Computed values

Compound & Symmetry & Case & observed & Method & Remark & Result \\
\hline
Na2Si7As6 & #11 & - & - & HSE06 & - & theoretical energy band gap 1.2 eV \\
Pt3PbSn5 & #129 & H in an interstitial position & - & r2SCAN & sensitive to the k-mesh & E_bind (single H interstitial) -0.78 eV \\
Ti5Ta3N8 & #229 & - & - & r2SCAN & - & average volume per atom 10 A^3/atom \\
TlTiSbO6 & P312 & (11-22) surface & - & r2SCAN & - & surface formation energy 1.1 J/m² \\
zinc disulfide & #58 & H in an interstitial position & - & r²SCAN, against HSE06's band edges & - & donor energy level below the bottom of the conduction band 1.39 eV; acceptor energy level EA measured from the top of the valence band 0.67 eV; depth of the defect's deepest level from the nearer band edge 0.67 eV; E_f(H_i⁺, EF = E_VBM) 0.94 eV \\
Sb2Se3 & C2/m & - & Sb2Se3 (orthorhombic, Pnma): formation enthalpy = -127 kJ/mol & HSE06+D3 & - & ΔHf -0.3 eV atom⁻¹ \\
NaH2S3 & #1 & - & - & r²SCAN+rVV10 & - & theoretical smallest valence-to-conduction band separation at the same k-point 2.48 eV \\
YBi2SbO6 & #13 & - & - & r²SCAN+U & - & bulk modulus 70 GPa \\
ScZr2N2 & #166 & - & - & r²SCAN+rVV10 & - & ΔHf -1.7 eV atom⁻¹ \\
In3RhO6 (110) & #206 & - & - & r2SCAN & - & surface formation energy 1.5 J/m² \\
Fe4As5Se3 & #1 & - & - & r2SCAN & - & bulk modulus 116 GPa \\
Sr2La2Sc6Ru2Sn4N & #123 & - & - & r2SCAN & - & ΔHf -0.9 eV atom⁻¹ \\
luzonite Ga3AlAs4 & P-43m & - & - & a learned potential, on slabs that it relaxed and DFT didn't & - & area-weighted surface energy of the Wulff shape (MLIP-relaxed slabs, no DFT relaxation) 0.93 J/m²; Wulff area fraction of the main facet family from slabs relaxed with a machine-learning potential but not with DFT 94 %; flatness of the Wulff construction from slabs optimized with a machine-learned interatomic potential and not with DFT 1; elongation of the Wulff polyhedron based on surface slabs relaxed by a machine-learned force field instead of DFT 1; Wulff shape sphericity (MLIP-relaxed slabs, no DFT relaxation) 0.92 \\
Re7CN2 & #187 & - & - & r2SCAN & - & ΔHf -0.1 eV atom⁻¹ \\
ordered spinel Li2NiMn3O8 (111) & - & - & - & r2SCAN & may be polar & surface formation energy 1.7 J/m² \\
Ni2GaSi & #123 & - & - & r2SCAN & - & rigidity modulus 57.9 GPa; Young modulus 157 GPa \\
NaMgSb & #216 & - & - & r²SCAN+rVV10 & - & ρ_calc 3.40 g cm⁻³; energy relative to competing phases 68 meV/atom; cohesive energy Ec 2.49 eV atom⁻¹ \\
Li4NiSn4O12 & C2/m & - & - & r2SCAN & - & ρ_calc 5.26 g cm⁻³; energy relative to competing phases 82 meV/atom; cohesive energy Ec 4.55 eV atom⁻¹ \\
Ba4Cu3O6(O2) & R3m & - & - & r²SCAN+U & - & average volume per atom 16 A^3/atom \\
LiHgCd3InTe2Se4 & #113 & neutral Cd vacancy & - & r2SCAN & - & change in net magnetic moment per vacancy 0.00 μ_B \\
Pd2PtSe & #63 & - & - & r2SCAN & - & bulk modulus 122 GPa \\
ZrTe2O8 & #15 & K in an interstitial position & - & r²SCAN, against HSE06's band edges & - & donor energy level below the bottom of the conduction band 1.08 eV; depth of the defect's deepest level from the nearer band edge 1.08 eV \\
indium sulfide & #167 & - & In2S3 (β, tetragonal, spinel type, I41/amd): smallest direct gap = 2.03 eV & HSE06 & - & theoretical smallest valence-to-conduction band separation at the same k-point 1.72 eV \\
Ba3NiO4 & #148 & - & - & r²SCAN+U & - & magnetization M 0.0 Bohr magnetons per atom \\
aluminum arsenide & #61 & - & AlAs (F-43m): volume = 22.67 Å³/atom (diffraction) & r2SCAN & - & average volume per atom 23 A^3/atom \\
Cd2OS & #122 & - & - & r2SCAN & - & bulk modulus 81 GPa \\
manganese dioxide & #62 & - & MnO2 (β, P42/mnm): band gap = 0.26 eV & HSE06 & - & theoretical energy band gap 2.4 eV \\
CuZn2Ta2N5 & Cmc21 & (110) surface & - & r2SCAN & - & surface formation energy 1.3 J/m² \\
zinc silicate-V & #74 & - & - & a hybrid's calculation of manganese's light (HSE06 ΔSCF on r²SCAN+U's structure, scaled to measurement) & - & emission energy Eem of Mn²⁺ 1.71 eV \\
HfBeSi & #194 & H in an interstitial position & - & r2SCAN & - & E_bind (single H interstitial) -0.59 eV; relaxation volume of one H interstitial 1.0 Å³; total magnetic moment of the cell with one extra H atom relative to the pristine cell 0.00 μ_B \\
tetragonal spinel CuRh2O4 & - & - & - & r²SCAN+U & - & ρ_calc 7.24 g cm⁻³; energy relative to competing phases 26 meV/atom; total DOS at the Fermi energy 0.23 per eV per atom \\
Mg2ZnO3 & P-3m1 & - & - & r²SCAN+rVV10 & - & magnetization M 0.0 Bohr magnetons per atom \\